Computed values

TiMo<sub>2</sub>NbSe<sub>8</sub> (Pmm2), neutral Se vacancy defect (Vac<sub>Se</sub>) (next to 2 Mo and 1 Ti), 24-atom cell; rVV10; average DOS within approximately ±0.4 eV of the Fermi level 0.557 states/eV per atom
D03 Fe<sub>3</sub>Ge; rMS-RPBEl; average DOS within approximately ±0.4 eV of the Fermi level 0.871 states/eV per atom; spin polarization ratio near the Fermi energy -38.79 %; largest local spin magnetic moment μ<sub>spin</sub> 2.533 μB [observed: Fe3Ge (Pm-3m): ordered moment = 2.2 μB (for Fe, magnetization and Mossbauer spectroscopy)]
ε-FeSi-type NiSi, substitutional Rh on the Si site (Rh<sub>Si</sub>), 1 in 16; PBEsol; average DOS within approximately ±0.4 eV of the Fermi level 0.347 states/eV per atom
Pd3AuSn2Sb6 (R-3), neutral Sb-on-Sn antisite, 24-atom cell; MS0; average DOS within approximately ±0.4 eV of the Fermi level 0.399 states/eV per atom